First-principles data

[LDA+SOC] trigonal InGaPSb in P3m1, in the InGaAsSb lattice: density of states N(E) averaged over approximately EF ± 0.2 eV = 0.141 states/eV per atom
[LDA] BiTaS2 in R-3m: density of states N(E) averaged over approximately EF ± 0.2 eV = 0.657 states/eV per atom, average band velocity magnitude at EF = 4.288 10⁵ m/s
[RPBE] CsCl-type LiAg: density of states N(E) averaged over approximately EF ± 0.2 eV = 0.294 states/eV per atom, G_VRH = 12.75 GPa, Hill Young's modulus EH = 34.12 GPa, elastic stiffness coefficient c11 = 40.54 GPa, elastic stiffness coefficient c12 = 32.62 GPa, elastic stiffness coefficient c44 = 26.37 GPa
[PBEsol] KZn2Ga in F-43m: density of states N(E) averaged over approximately EF ± 0.2 eV = 0.435 states/eV per atom, average band velocity magnitude at EF = 7.749 10⁵ m/s
[optB88-vdW] monoclinic TiSn₂Se₆ in C2/m: density of states N(E) averaged over approximately EF ± 0.2 eV = 0.327 states/eV per atom
[PBEsol] cubic GdRh₃B in Pm3̄m, -2.4% [001] uniaxial strain: density of states N(E) averaged over approximately EF ± 0.2 eV = 0.680 states/eV per atom, spin polarization near the Fermi level = 0.16 %, highest spin moment of any atom = 6.805 Bohr magnetons, strain-induced change in total energy = 8.649 meV atom⁻¹, applied uniaxial stress (σ > 0 for tension) = -8.082 GPa
[PBE] trigonal ZrWMo₂N₄ in P3̄m1, (112̄0) in-plane biaxial strain of -1% (remark: doubtful: the k-mesh, or the interpolation on it, may be too coarse): density of states N(E) averaged over approximately EF ± 0.2 eV = 0.392 states/eV per atom
[PBEsol] rutile-type iridium dioxide: density of states N(E) averaged over approximately EF ± 0.2 eV = 0.468 states/eV per atom
[PBEsol] C15 HfZn₂ in Fd3̄m: density of states N(E) averaged over approximately EF ± 0.2 eV = 1.145 states/eV per atom, G_VRH = 63.70 GPa, Hill Young's modulus EH = 163.3 GPa, elastic stiffness coefficient c11 = 207.5 GPa, elastic stiffness coefficient c12 = 83.29 GPa, elastic stiffness coefficient c44 = 64.78 GPa
[PBEsol] orthorhombic MnFeCo₂ in Imm2, (001) in-plane biaxial strain of +1.2%: density of states N(E) averaged over approximately EF ± 0.2 eV = 0.935 states/eV per atom, average band velocity magnitude at EF = 2.883 10⁵ m/s, spin polarization near the Fermi level = 10.03 %, highest spin moment of any atom = 2.789 Bohr magnetons, mean in-plane stress (negative in compression) = 4.531 GPa
[PW91] monoclinic Ni₃Ga₂Sn₂ in Cm, +2% [100] uniaxial strain: density of states N(E) averaged over approximately EF ± 0.2 eV = 0.477 states/eV per atom
[PBEsol] orthorhombic Hf₂ZrAl in Pmm2, (010) in-plane biaxial strain of +1.6%: density of states N(E) averaged over approximately EF ± 0.2 eV = 0.884 states/eV per atom, average band velocity magnitude at EF = 2.720 10⁵ m/s, strain-induced change in total energy = 4.955 meV atom⁻¹, mean in-plane stress (negative in compression) = 2.538 GPa
[PBEsol] orthorhombic FePdB₂ in Amm2: density of states N(E) averaged over approximately EF ± 0.2 eV = 0.403 states/eV per atom, average band velocity magnitude at EF = 3.604 10⁵ m/s, spin polarization near the Fermi level = -10.46 %, highest spin moment of any atom = 1.359 Bohr magnetons
[LDA] cubic zinc(II) selenide in Fm3̄m: density of states N(E) averaged over approximately EF ± 0.2 eV = 0.343 states/eV per atom, average band velocity magnitude at EF = 5.317 10⁵ m/s
[PBE] TiTaCo6 in P4/mmm: density of states N(E) averaged over approximately EF ± 0.2 eV = 1.145 states/eV per atom
[PBE] ZrTi3CrN5 in I4mm: density of states N(E) averaged over approximately EF ± 0.2 eV = 0.381 states/eV per atom, spin polarization near the Fermi level = -12.74 %, highest spin moment of any atom = 2.087 Bohr magnetons
[r²SCAN] hexagonal Li₆CSe in P6̄m2, external pressure of 6 GPa: density of states N(E) averaged over approximately EF ± 0.2 eV = 0.090 states/eV per atom
[PBE] tetragonal La₂Pd₃IrSn₄ in P4mm: density of states N(E) averaged over approximately EF ± 0.2 eV = 0.615 states/eV per atom
[MS2] orthorhombic PtSb₄ in Ccce: density of states N(E) averaged over approximately EF ± 0.2 eV = 0.580 states/eV per atom
[PBEsol] L11 CoPt in R3̄m: density of states N(E) averaged over approximately EF ± 0.2 eV = 1.032 states/eV per atom, average band velocity magnitude at EF = 4.035 10⁵ m/s, spin polarization near the Fermi level = -64.53 %, highest spin moment of any atom = 1.853 Bohr magnetons, total energy with respect to the CsCl structure type = -137.1 meV atom⁻¹ [experimental value: CoPt (P4/mmm): ordered moment = 1.7 μB (powder, for Co, neutron diffraction)]
[rSCAN] orthorhombic HfTaSi₄ in F222: density of states N(E) averaged over approximately EF ± 0.2 eV = 0.206 states/eV per atom
[PBE] omega-phase titanium: density of states N(E) averaged over approximately EF ± 0.2 eV = 0.984 states/eV per atom, ħω_p (directional average) = 2.966 eV, in-plane Drude plasma frequency = 2.940 eV, ħω_p,c = 3.018 eV, ρ0λ averaged over transport directions = 15.86 10⁻¹⁶ Ω m², ρλ figure of merit for basal-plane transport = 15.29 10⁻¹⁶ Ω m² [experimental value: Ti (P63/mmc): plasma energy = 2.52 eV (Drude fit by eye to infrared optical constants)]
[revPBE] monoclinic FeCo₂NiB₄ in Pm, (100) in-plane biaxial strain of -4.5%: density of states N(E) averaged over approximately EF ± 0.2 eV = 0.280 states/eV per atom, spin polarization near the Fermi level = -19.51 %, highest spin moment of any atom = 0.388 Bohr magnetons
[PBE] monoclinic Nb₂W₂Mo in C2/m, (001) in-plane biaxial strain of -2%: density of states N(E) averaged over approximately EF ± 0.2 eV = 0.502 states/eV per atom